DFT (PBE) gives Ca3Ga2N4 (space group C2/c) a volume of 14 Å³ per atom.

DFT (r2SCAN) predicts that polarite (BiPbPd2) has a net magnetic moment of 0.0 μB per atom.

G0W0@r2SCAN predicts that double perovskite NbLuBa2O6 has a least direct gap by G0W0 from r2SCAN of 4.87 eV and an excess of the least direct gap over the band gap by G0W0 from r2SCAN of 0.00 eV.

r2SCAN+rVV10 predicts that BiTlCs2Cl6 (space group P21/c) has a density of 4.44 g/cm³, an energy above competing phases of 18 meV/atom and a cohesive energy of 3.16 eV/atom.

DFT (r2SCAN) gives Sn4Rh (space group P4/mmm) a density of 7.95 g/cm³, an energy above competing phases of 85 meV/atom, a cohesive energy of 3.86 eV/atom and a states at Fermi level of 0.38 per eV per atom.

DFT (PBE) gives Li4AgI5 (space group Cc) a volume of 34 Å³ per atom.

DFT (r2SCAN) predicts that potassium chloropalladite (space group P4/mmm) has a volume of 29 Å³ per atom. Experimentally, it has a volume of 28.77 Å³/atom (diffraction).

DFT (r2SCAN) predicts that Sc2RhSi2 (space group C2/m) has a volume of 17 Å³ per atom.